| compound | space group | system | theory | result | observed |
|---|---|---|---|---|---|
| ZrP2S7 | Fddd, orthorhombic | evaluated at temperature T = 300 K | r2SCAN+rVV10 | lattice thermal conductivity (a) 1.5 W/(m K); lattice thermal conductivity (b) 2.0 W/(m K); lattice thermal conductivity (c) 2.6 W/(m K) | - |
| cesium bromodiiodide | Pnma, orthorhombic | evaluated at temperature T = 300 K | r2SCAN+rVV10 | lattice thermal conductivity 0.34 W/(m K); isotopically pure lattice thermal conductivity 0.34 W/(m K); lattice thermal conductivity in 100 nm grains 0.30 W/(m K); lattice thermal diffusivity 0.35 mm²/s; isochoric heat capacity 0.96 MJ/(m³ K); heat capacity weighted anharmonic linewidth percent of frequency 6.1 | - |
| LaAlO3 | Imma | at 300 K | r²SCAN | lattice thermal conductivity (a) 11 W/(m K); lattice thermal conductivity (b) 9.3 W/(m K); lattice thermal conductivity (c) 10 W/(m K) | LaAlO3 (R-3c): thermal conductivity 11.5 W/(m K) (295 K, dc heated bar), thermal conductivity 0.32 W/(cm K), or 32 W/(m K) (single crystal, substrate at superconducting YBCO bolometer operating temperature) |
| ScTeO3F | Pnna, orthorhombic | evaluated at temperature T = 300 K | r²SCAN | lattice thermal conductivity 2.4 W/(m K); isotopically pure lattice thermal conductivity 2.4 W/(m K); lattice thermal conductivity in 100 nm grains 2.1 W/(m K); lattice thermal diffusivity 1.1 mm²/s; isochoric heat capacity 2.21 MJ/(m³ K); heat capacity weighted anharmonic linewidth percent of frequency 2.9 | - |
| SnP2Se3S3 | R3 | at 600 K | r2SCAN+rVV10 | lattice thermal conductivity (a) 2.1 W/(m K); lattice thermal conductivity (b) 2.1 W/(m K); lattice thermal conductivity (c) 0.61 W/(m K) | - |
| RhNiF6 | R-3, rhombohedral | evaluated at temperature T = 300 K | r2SCAN+U | lattice thermal conductivity 10 W/(m K); isotopically pure lattice thermal conductivity 10 W/(m K); lattice thermal conductivity in 100 nm grains 7.3 W/(m K); lattice thermal diffusivity 3.7 mm²/s; isochoric heat capacity 2.85 MJ/(m³ K); heat capacity weighted anharmonic linewidth percent of frequency 2.3 | - |
| Mn2Er2O7 | Fd-3m, cubic | evaluated at temperature T = 300 K | r2SCAN+U | lattice thermal conductivity 4.9 W/(m K); isotopically pure lattice thermal conductivity 4.9 W/(m K); lattice thermal conductivity in 100 nm grains 3.1 W/(m K); lattice thermal diffusivity 1.7 mm²/s; isochoric heat capacity 2.85 MJ/(m³ K); heat capacity weighted anharmonic linewidth percent of frequency 2.5 | - |
| Te2SO7 | Pmn21, orthorhombic | evaluated at temperature T = 300 K | r2SCAN+rVV10 | lattice thermal conductivity (a) 1.6 W/(m K); lattice thermal conductivity (b) 1.5 W/(m K); lattice thermal conductivity (c) 2.1 W/(m K) | - |
| MgSr2Sb2 | Cmc21, orthorhombic | evaluated at temperature T = 600 K | r2SCAN+rVV10 | lattice thermal conductivity 1.1 W/(m K); isotopically pure lattice thermal conductivity 1.1 W/(m K); lattice thermal conductivity in 100 nm grains 0.87 W/(m K); lattice thermal diffusivity 0.86 mm²/s; isochoric heat capacity 1.22 MJ/(m³ K); heat capacity weighted anharmonic linewidth percent of frequency 3.5 | - |
| lead arsenite | P21/c, monoclinic | evaluated at temperature T = 600 K | r²SCAN | lattice thermal conductivity 0.69 W/(m K); isotopically pure lattice thermal conductivity 0.69 W/(m K); lattice thermal conductivity in 100 nm grains 0.64 W/(m K); lattice thermal diffusivity 0.31 mm²/s; isochoric heat capacity 2.22 MJ/(m³ K); heat capacity weighted anharmonic linewidth percent of frequency 7.3 | - |
| TiHfBa2N4 | P4mm, tetragonal | evaluated at temperature T = 600 K | r²SCAN | lattice thermal conductivity 3.4 W/(m K); isotopically pure lattice thermal conductivity 3.4 W/(m K); lattice thermal conductivity in 100 nm grains 2.8 W/(m K); lattice thermal diffusivity 1.5 mm²/s; isochoric heat capacity 2.30 MJ/(m³ K); heat capacity weighted anharmonic linewidth percent of frequency 3.7 | - |
| EuZrS3 | Pnma | at 300 K | r²SCAN | lattice thermal conductivity (a) 2.4 W/(m K); lattice thermal conductivity (b) 2.0 W/(m K); lattice thermal conductivity (c) 2.0 W/(m K) | - |
| Zn5TeSe4 | I-4m2, tetragonal | evaluated at temperature T = 600 K | r²SCAN | lattice thermal conductivity (a) 5.5 W/(m K); lattice thermal conductivity (b) 5.5 W/(m K); lattice thermal conductivity (c) 4.0 W/(m K) | - |
| CuZn2As2O8 | P-1, triclinic | evaluated at temperature T = 300 K | r²SCAN | lattice thermal conductivity (a) 7.3 W/(m K); lattice thermal conductivity (b) 6.0 W/(m K); lattice thermal conductivity (c) 4.5 W/(m K) | - |
| CuGe2P3 | Cc, monoclinic | evaluated at temperature T = 600 K | r²SCAN | lattice thermal conductivity 17 W/(m K); isotopically pure lattice thermal conductivity 17 W/(m K); lattice thermal conductivity in 100 nm grains 7.8 W/(m K); lattice thermal diffusivity 8.1 mm²/s; isochoric heat capacity 2.09 MJ/(m³ K); heat capacity weighted anharmonic linewidth percent of frequency 1.6 | - |
| BiBa3NaO6 | R-3c, rhombohedral | evaluated at temperature T = 600 K | r²SCAN | lattice thermal conductivity (a) 1.7 W/(m K); lattice thermal conductivity (b) 1.7 W/(m K); lattice thermal conductivity (c) 1.8 W/(m K) | - |